Simulation summary

BaSr2Co3O6 (C2) by DFT-LDA -> volume 14.2 Å³/atom
MnCoAlSi (F-43m) by r2SCAN meta-GGA -> mean Fermi velocity 3.538 10⁵ m/s
Mg2ZnCl6 (C2/m) by WC -> calculated smallest direct gap 4.663 eV
CsGeI3 (No. 160) by HSE06@PBE -> calculated band gap 1.42 eV; vs experimental value: band gap 1.6 eV
bulk Janus 3R-MoSSe, 2D sheet, layer count 3 by DFT-LDA -> hole mass (harmonic mean over directions) 0.900 m_e
TiO2 (Fd-3m), Ga substituting for Ti, 1 in 8 by r2SCAN meta-GGA -> net spin moment of the cell 1 μB, largest spin moment on one atom 0.107 μB
ordered Hf0.5Ti0.5MoSi2 (No. 12), point defect B(i) (q = 0), 32-atom simulation cell by r2SCAN+D3(BJ)-ATM -> density of states within about 0.4 eV of the Fermi level 0.347 states/eV per atom
Al2CS (No. 160) by GGA-PBEsol (remark: without LO-TO splitting) -> top optical phonon 731 cm-1
GeO2 (Pa-3), (001) surface, 9.5 Å film by GGA-PBE -> ionization energy 7.53 eV
Pd8Sn3PbGe4 (Cm) by GGA-PBE -> density of states within about 0.4 eV of the Fermi level 0.321 states/eV per atom, energy of mixing from Pd2SnGe and Pd2PbGe in the Pmn21 structure 3.048 meV/atom
Sr2HfTiO6 (I4/m), neutral Hf vacancy, 40-atom cell by GGA-PBE -> mean outward shift of the defect site's first shell of neighbours 0.082 Å, largest shift of a host atom 0.206 Å
InGaAlAs3 (P3m1), (11-20) surface, 6.2 Å film by PET-OMAD-S (machine-learned potential) -> surface energy 0.64 J/m2
NiPtFe2 (No. 123) by GGA-PBEsol -> elastic constant C12 192.1 GPa, elastic constant C13 162.2 GPa, elastic constant C33 335.3 GPa, elastic constant C44 139.3 GPa, Poisson's ratio (Hill average) 0.291
Na2La2Sb2O (Imm2), (100) surface, 7.0 Å film by MACE-MPA-0 (machine-learned potential) -> surface energy 0.54 J/m2
CeLaCl6 (No. 174), point defect Kr(i) (q = 0), 24-atom simulation cell by SCAN -> net spin moment of the cell 3 μB, largest spin moment on one atom 0.982 μB
In (I4/mmm), (101) surface, 13.8 Å film by GGA-PBEsol -> calculated band gap 0.00 eV; vs experimental value: bulk In (I4/mmm): band gap 0 eV (a metal, no gap)
Co(001) surface (No. 225), 15.6 Å thick by EAM (force field) -> surface energy 2.47 J/m2; vs experimental value: Co (Fm-3m): mean surface energy 1.95 J/m² (solid at melting point)
TiHf2Se6 (No. 12), 2D sheet, 1 monolayer by PBE+D3(BJ) -> energy of formation -1.14 eV/atom
Y2Ca2CAs2(11-20) surface (No. 187), 4.2 Å thick by DFT-LDA -> electron affinity 3.01 eV
C40 NbSi2 (P6222), Ta substituting for Nb, 16.7% Ta by r2SCAN meta-GGA -> lattice constant a 4.792 Å, lattice constant c 6.572 Å, mean distance from the doped site to its 10 nearest neighbours 2.705 Å, change in volume per atom -0.123 %
ordered MgSn0.5Si0.5O3 (No. 146) by GGA-PBE -> energy of formation -2.26 eV/atom
NaCl-type CrTe(001) surface, 8.6 Å thick by r2SCAN+rVV10 (remark: doubtful: it includes the strain energy of another functional's geometry) -> surface energy 0.53 J/m2
zinc-blende BP (F-43m), (110) surface, 11.2 Å film by HSE06@PBE -> ionization energy 5.97 eV
Zn2C (P42/mnm), (001) surface, 4.9 Å film by optB86b-vdW -> density of states within about 0.2 eV of the Fermi level 0.593 states/eV per atom
ordered Ge0.5Si2.5N4 (No. 166), point defect Ge(Si) (q = 0) (6-fold site), 28-atom simulation cell, with respect to the elemental phases by MACE-MPA-0+D3(BJ) (machine-learned potential) -> defect formation energy 2.85 eV
hexagonal close-packed Pb(0001) surface, 8.9 Å thick by GGA-PBE -> mean distance to the nearest neighbour 3.506 Å, distance between the film's outermost nuclei 5.882 Å, shortest distance between two atoms 3.506 Å
Au4Ti(110) surface (No. 87), 4.5 Å thick by PET-MAD-S 1.6 (machine-learned potential) -> surface energy 1.15 J/m2
HfC (No. 194) by GGA-PBEsol -> volume 14.5 Å³/atom
Al2O3 (R-3), (11-20) surface, 7.2 Å film by RPBE (remark: doubtful: it includes the strain energy of another functional's geometry) -> surface energy 1.40 J/m2; vs experimental value: Al2O3 (phase not stated): mean surface energy 0.905 J/m² (polycrystal)
ordered GaTe0.5Se0.5, 2D sheet by r2SCAN meta-GGA (remark: doubtful) -> ionization energy 5.40 eV
Sn2Si3Ge5 (C2) by GGA-PBEsol -> volume 23.8 Å³/atom
CuScS2 (No. 156), point defect v(Sc) (q = 0), 36-atom simulation cell, with respect to the elemental phases by MACE-MPA-0 (machine-learned potential) -> defect formation energy 5.09 eV